Calculated properties

According to RPBE, YFe3 in R-3m has a net spin moment of 1.51 μ_B/atom. As measured, it has a net moment of 1.33 μB/atom (at 2 K, by SQUID magnetometry, on a polycrystal).
At the MS2 level, o-Fe7C3 in Pnma shows a net spin moment of 1.36 μ_B/atom.
At the r²SCAN0 level, B2 TiNi in Pm-3m shows a net spin moment of 1.00 μ_B/atom.
According to r²SCAN+rVV10, CuAl2O4 in Fd-3m (remark: in its own antiferromagnetic order) has a net spin moment of 0.00 μ_B/atom.
According to MS2, L12 Pt3Lu has a net spin moment of 0.00 μ_B/atom.
According to r²SCAN0, Co2FeSi in Fm-3m has a net spin moment of 1.50 μ_B/atom. In the lab, it shows a saturation moment per atom of 1.49 μB (at 4.2 or 5 K).
According to HSEsol, MnCo2Ge in Fm-3m has a net spin moment of 1.33 μ_B/atom. When MnCo2Ge (Fm-3m) is measured, the saturation moment per atom is 1.28 μB.
According to r²SCAN0, EuKSiS4 in P21 has a net spin moment of 0.86 μ_B/atom.
According to vdW-DF-cx, bcc Fe has a net spin moment of 2.15 μ_B/atom. Experiment gives it a saturation moment per atom of 2.2 μB (bcc).
At the HSE06 level, alpha-MnAs shows a net spin moment of 2.00 μ_B/atom. Experimentally, MnAs (P63/mmc) has a saturation moment per atom of 1.7 μB (NiAs type, extrapolated to 0 K, magnetization).
According to optB86b-vdW, Bi4Pd3Ce3 in I-43d has a net spin moment of 0.00 μ_B/atom.
According to PBEsol, Co2TiSi in Fm-3m has a net spin moment of 0.49 μ_B/atom. Measurements on Co2TiSi (Fm-3m) find a saturation moment per atom of 0.49 μB (L2_1).
According to vdW-DF-cx, Ti2Na2Sb2O in I4/mmm has a net spin moment of 0.00 μ_B/atom.
At the revPBE level, Heusler GaVCo2 shows a net spin moment of 0.50 μ_B/atom. In experiments on it, the saturation moment per atom is 0.48 μB (L2_1 Heusler).
At the HSE06+D3 level, Cd2EuP2 in P-3m1 shows a net spin moment of 1.40 μ_B/atom. Measurements on it find a saturation moment per atom of 1.38 μB (trigonal CaAl2Si2-type, 1.8 K, magnetometry).
According to r²SCAN+D3, Gd2Ba3P4S16 in Pbcn (remark: in its own antiferromagnetic order) has a net spin moment of 0.00 μ_B/atom.
At the optB86b-vdW level, Ni3La4O10 in Cmce (remark: in its own antiferromagnetic order) shows a net spin moment of 0.00 μ_B/atom.
At the rev-vdW-DF2 level, nine-layer rhombohedral RuBaO3 (remark: in its own antiferromagnetic order) shows a net spin moment of 0.00 μ_B/atom. Experimentally, RuBaO3 (3C cubic perovskite, Pm-3m) has a saturation moment per atom of 0.16 μB.
At the HSEsol level, rock-salt YbAs shows a net spin moment of 0.33 μ_B/atom.
At the rev-vdW-DF2 level, CsCl-type RhGd shows a net spin moment of 3.50 μ_B/atom. Experiment gives RhGd (phase not stated) a saturation moment per atom of 3.3 μB (4.2 K).
At the r²SCAN0 level, TaMn2 in P63/mmc (remark: in its own antiferromagnetic order) shows a net spin moment of 0.00 μ_B/atom.
At the vdW-DF2 level, tetragonal Mn2B in I4/mcm (remark: in its own antiferromagnetic order) shows a net spin moment of 0.00 μ_B/atom.
At the rVV10 level, TiB in Pnma shows a net spin moment of 0.00 μ_B/atom.
At the r²SCAN level, Fe2SrAs2 in I4/mmm (remark: in its own antiferromagnetic order) shows a net spin moment of 0.00 μ_B/atom.